First-principles data

compound	space group	case	theory	remark	result	measured
ZrHfCl8	P2	-	PBE+D3(BJ)	-	cell volume per atom 27.4 Å3/atom	-
HfO2	P42/nmc	+0.75% biaxial strain in the (001) plane	PET-OMAD-S (machine-learned potential)	without LO-TO splitting	maximum zone-center phonon frequency (no LO-TO splitting) 639 cm⁻¹	unstrained HfO2 (monoclinic, P21/c): highest zone-centre phonon = 774 cm⁻¹ (highest Raman-active mode, Raman spectroscopy)
Sn3In2Ag2Au3	Pm	at p = 6 GPa	r²SCAN	-	electronic density of states near the Fermi level (within about 0.2 eV) 0.338 states/eV per atom	-
Zr2LaKO6	Pmm2	-	GGA-PBE	doubtful	orientationally averaged effective hole mass (harmonic average) 2.061 m_e	-
trigonal tellurium	-	-	r²SCAN+rVV10	-	cell volume per atom 34.4 Å3/atom	volume = 33.99 Å³/atom (diffraction)
WSnO5	Pm	+1.5% shear, axes [001] and [010]	PET-OMAD-S+D3(BJ) (machine-learned potential)	doubtful: the cells may differ in a second way, such as a distortion that only some of them made, so their differences needn't come from the stated change	ΔE vs. the undeformed cell -1.185 meV atom⁻¹	-
Ga3Al2P5	Cm	-3% uniaxial strain along [100], other dimensions held	HSE06@PBE	-	theoretical energy gap 1.94 eV	-
Ti2SnPb3O9	Pmm2	-	RPBE	doubtful: it includes the strain energy of another functional's geometry	heat of formation -1.83 eV/atom	-
GdGaO3 (gadolinium orthogallate)	R3c	-	LDA	-	net magnetic moment μ 1.40 μB per atom	-
wolframite-type indium tantalate	-	-	GGA-PBE	-	electron effective mass m* 1.05 m_e	-
MnFe3	R-3m	-	r²SCAN	-	electronic density of states near the Fermi level (within about 0.2 eV) 0.749 states/eV per atom; Fermi-surface average of v_F 3.290 10⁵ m/s; spin polarization near the Fermi level 40.56 %; largest local spin magnetic moment μ_spin 2.364 μ_B	-
In3P2As	Pmm2	(001) biaxial strain, ε = +1%	GGA-PBEsol	-	ΔE vs. the undeformed cell 1.345 meV atom⁻¹; average of the two in-plane principal stresses (tension taken as positive) 0.817 GPa	-
BiSbSe3	R3m	at 8 GPa	LDA	-	cell volume per atom 22.9 Å3/atom	-
Ge3Si2	R-3m	+2.4% biaxial strain parallel to (0001), zero out-of-plane strain	GGA-PBEsol	-	average nearest-neighbor distance ⟨d_NN⟩ 2.428 angstrom; d_min(Si–first shell) 2.412 angstrom; longest center-to-vertex distance in the Si coordination polyhedron 2.453 angstrom	-
AlInP2	P3m1	fixed GaAlP2 cell	GGA-PBE	without LO-TO splitting	maximum zone-center phonon frequency (no LO-TO splitting) 467 cm⁻¹	-
Al2LuYO6	P-3m1	-	GGA-PBEsol	-	static k value 15.7	-
In3GaSbBi3	Pmm2	under uniaxial strain of +1% in the [100] direction, other dimensions fixed	GGA-PBEsol	doubtful	electronic density of states near the Fermi level (within about 0.2 eV) 0.316 states/eV per atom	-
Cu2NbTi	Pmm2	-	GGA-PBE	-	heat of formation 0.14 eV/atom	-
WMoO6	P21/m	-0.75% biaxial strain in the (001) plane	rev-vdW-DF2	-	ΔE vs. the undeformed cell 1.434 meV atom⁻¹; average of the two in-plane principal stresses (tension taken as positive) -2.346 GPa	-
SrLaCuO4	I4mm	-1.5% biaxial strain in the (001) plane	GGA-PBEsol	-	electronic density of states near the Fermi level (within about 0.2 eV) 0.292 states/eV per atom; ΔE vs. the undeformed cell 4.442 meV atom⁻¹; average of the two in-plane principal stresses (tension taken as positive) -3.249 GPa	-
CuAu-ordered Ga2PAs	-	-	SevenNet-0 (machine-learned potential)	without LO-TO splitting	maximum zone-center phonon frequency (no LO-TO splitting) 315 cm⁻¹	-
SnGeSi6	P-42m	at p = 1 GPa	GFN1-xTB (tight binding)	without LO-TO splitting	maximum zone-center phonon frequency (no LO-TO splitting) 455 cm⁻¹	-
TiScN2	P4/mmm	22% unlike-species pairs, P4/mmm ordering	GGA-PBEsol	-	electronic density of states near the Fermi level (within about 0.4 eV) 0.271 states/eV per atom	-
SnPb	P63/mmc	-	r²SCAN	-	theoretical energy gap 0.00 eV	-